{"compound": "Zn7CdO8", "space_group": "P3m1", "method": "HSE06", "calculated band-gap energy [eV]": 1.7}
{"compound": "InSb2Al2P5", "space_group": "C222_1", "method": "PBEsol", "density of electronic states g(E) within roughly 0.4 eV on either side of the Fermi level [states/eV per atom]": 0.392}
{"compound": "PbS3", "space_group": "P2_1/m", "system": "at 1.5 GPa", "method": "GW (G₀W₀@HSE06)", "remark": "doubtful", "calculated minimum direct energy gap [eV]": 0.801, "median optical transition energy [eV]": 2.823}
{"compound": "MoNbS4", "space_group": "R3m", "system": "sheared by +3% between the [11-20] and [1-100] axes", "method": "HISS", "calculated band-gap energy [eV]": 0.0}
{"compound": "Sn2Cu2CeLa", "space_group": "P-6m2", "method": "PBEsol", "remark": "doubtful", "density of electronic states g(E) within roughly 0.4 eV on either side of the Fermi level [states/eV per atom]": 2.006}
{"compound": "Bi2CuAu2Co", "space_group": "C2/m", "method": "r2SCAN", "magnetic moment [μ_B/atom]": 0.0}
{"compound": "InCoFe", "space_group": "P6_3/mmc", "method": "WC", "magnetic moment [μ_B/atom]": 1.1}
{"compound": "MnCo4In3", "space_group": "R-3m", "system": "+1.5% biaxial strain in the (0001) plane, other dimensions held", "method": "PBEsol", "average distance from each atom to its closest neighbor [Å]": 2.554, "distance from manganese to the closest atom in its first coordination shell [Å]": 2.556, "maximum first-shell Mn–neighbour separation r_max [Å]": 2.640}
{"compound": "Sr2Au4AgSn3", "space_group": "P-4m2", "method": "LDA", "density of electronic states g(E) within roughly 0.2 eV on either side of the Fermi level [states/eV per atom]": 0.372}
{"compound": "rocksalt InN", "space_group": "Fm-3m", "measured": "bulk modulus = 170 GPa (rocksalt)", "method": "PET-OMAD-S (machine-learned potential)", "B0 [GPa]": 172}
{"compound": "α-Pt2Si", "method": "HSE06", "density of electronic states g(E) within roughly 0.2 eV on either side of the Fermi level [states/eV per atom]": 0.203, "average vF [10⁵ m/s]": 12.78}
{"compound": "Al2Ni3PtHf2", "space_group": "P3m1", "method": "LAK", "density of electronic states g(E) within roughly 0.2 eV on either side of the Fermi level [states/eV per atom]": 0.524}
{"compound": "NbS2", "space_group": "P6_3/mmc", "system": "under uniaxial strain of -3% in the [11-20] direction", "measured": "unstrained NbS2 (2H, P63/mmc): band gap = 0 eV (a metal, no gap)", "method": "HSE06+D3(BJ)", "calculated band-gap energy [eV]": 0.0}
{"compound": "ScGeNO2", "space_group": "Imma", "method": "PBEsol", "lowest zone-center optical phonon frequency (negative if imaginary) [cm^-1]": -228.7, "absorption edge at α = 10 μm⁻¹ [eV]": 2.764, "reflectivity R(λ = 589 nm) [%]": 24.05, "RI at 589 nm": 2.922, "extinction coefficient at 589 nm": 0.083, "RI at 193 nm": 2.123}
{"compound": "LaNbO4", "space_group": "I41/a", "measured": "LaNbO4 (C2/c): volume = 13.85 Å³/atom (diffraction)", "method": "HSE06", "volume per atom [Å^3/atom]": 14}
{"compound": "SnIr6Ge", "space_group": "I-42m", "method": "SevenNet-l3i5 (machine-learned potential)", "volume per atom [Å^3/atom]": 15}
{"compound": "CoCs5SeO2", "space_group": "P4/mmm", "method": "MS-PBEl", "volume per atom [Å^3/atom]": 39}
{"compound": "SbGa3Se4Te2", "space_group": "Cm", "system": "under uniaxial strain of -0.8% in the [100] direction", "method": "evGW0@r2SCAN", "calculated band-gap energy [eV]": 1.5}
{"compound": "Sc5Sb4Se", "space_group": "I4/m", "system": "+1.5% uniaxial strain along [100]", "method": "M11-L", "density of electronic states g(E) within roughly 0.2 eV on either side of the Fermi level [states/eV per atom]": 0.353}
{"compound": "In5Ni4Fe", "space_group": "P4/mmm", "method": "SevenNet-l3i5 (machine-learned potential)", "formation enthalpy [eV per atom]": 0.0}
{"compound": "TaLi7O6", "space_group": "R3", "system": "sheared by +2.25% between the [0001] and [11-20] axes", "method": "HSE06+BSE", "binding energy of the lowest Q = 0 exciton [eV]": 1.889, "energy of the first bright exciton [eV]": 4.896, "absorption edge at α = 10 μm⁻¹ [eV]": 4.751, "reflectivity R(λ = 589 nm) [%]": 10.39, "RI at 589 nm": 1.952}
{"compound": "VZnInF6", "space_group": "P312", "system": "ferromagnetic (10-11) planes stacked antiferromagnetically", "method": "r2SCAN", "calculated band-gap energy [eV]": 0.0}
{"compound": "Al8Ni2Rh4IrAg", "space_group": "Imm2", "method": "PET-OMat-S (machine-learned potential)", "remark": "without LO-TO splitting", "maximum zone-center phonon frequency (no LO-TO splitting) [cm^-1]": 383}
{"compound": "ZnTe", "space_group": "P-3m1", "measured": "ZnTe (zinc blende, F-43m): hole mass = 0.6 m_e (single value)", "method": "LDA (VWN)", "orientationally averaged effective hole mass (harmonic average) [m₀]": 0.261}
{"compound": "AgRuF6", "space_group": "P-31c", "system": "at 20 GPa", "method": "GW (G₀W₀@HSE06)", "calculated band-gap energy [eV]": 2.3}
{"compound": "Cr2Se2ClI", "space_group": "Pmm2", "system": "+1% biaxial strain in the (001) plane", "method": "r2SCAN+rVV10", "largest on-site spin moment [Bohr magnetons]": 3.164, "strain energy [meV/atom]": 1.829, "mean in-plane normal stress in the tension-positive convention [GPa]": 1.218}
{"compound": "Tl2SbBi", "space_group": "P-4m2", "method": "r2SCAN", "density of electronic states g(E) within roughly 0.4 eV on either side of the Fermi level [states/eV per atom]": 0.181}
{"compound": "Ba7Sb3N2", "space_group": "I4/mmm", "system": "at 1.5 GPa", "method": "PBEsol", "calculated band-gap energy [eV]": 0.0}
{"compound": "HfBa2O4", "space_group": "I4/mmm", "system": "(110)-plane biaxial strain: -0.5%", "method": "PBEsol", "static εr": 32}
{"compound": "cubic Hf3N4", "space_group": "I-43d", "system": "under uniaxial strain of -1.2% in the [111] direction", "measured": "unstrained Hf3N4 (I-43d): band gap = 2.05 eV (soft X-ray absorption and emission spectroscopy)", "method": "HSE06", "calculated minimum direct energy gap [eV]": 1.949, "orientationally averaged effective hole mass (harmonic average) [m₀]": 0.486, "strain energy [meV/atom]": 1.560, "σ (uniaxial, tension positive) [GPa]": -3.935}
{"compound": "Au2SrBaS2F2", "space_group": "P4mm", "method": "SevenNet-0 (machine-learned potential)", "lowest zone-center optical phonon frequency (negative if imaginary) [cm^-1]": -133.5}
{"compound": "Li2AlH5", "space_group": "P4/mmm", "method": "PBEsol+SOC", "calculated band-gap energy [eV]": 1.3}